First-principles data

## CuInHfS3 (space group Cmcm)
HSE06 results
calculated direct gap Eg^dir: 1.31 eV
calculated fundamental gap including spin–orbit effects: 1.31 eV

## CaSm2NiO6 (space group P2_1/c)
r²SCAN results
formation energy per atom: -2.80 eV atom⁻¹

## ScAlO3 (space group P6_3cm), (11-20)-oriented surface
r²SCAN results
ionisation energy: 6.51 eV

## Co3GeSi2 (space group P21), (100) surface
r²SCAN results
remark: on (100), O next to Co and Ge, H to Co
dissociative chemisorption energy of H2O with fragments on neighbouring sites at the r²SCAN level: 0.26 eV

## Cu2ReCl6 (space group P-1)
r2SCAN+rVV10 results
calculated direct gap Eg^dir: 1.01 eV

## RbLa2InO5 (space group Pnma)
r²SCAN results
calculated VBM–CBM gap: 3.39 eV

## ordered InSe0.75S0.25 (space group P6_3mc)
HISS results
HISS-predicted energy gap: 1.61 eV
calculated HISS minimum direct gap minus fundamental gap: 0.00 eV

## Ca(BF4)2 (space group P2_1/c)
a hybrid's calculation of manganese's light (HSE06 ΔSCF on r2SCAN+U's structure, scaled to measurement) results
Mn²⁺ emission energy: 2.55 eV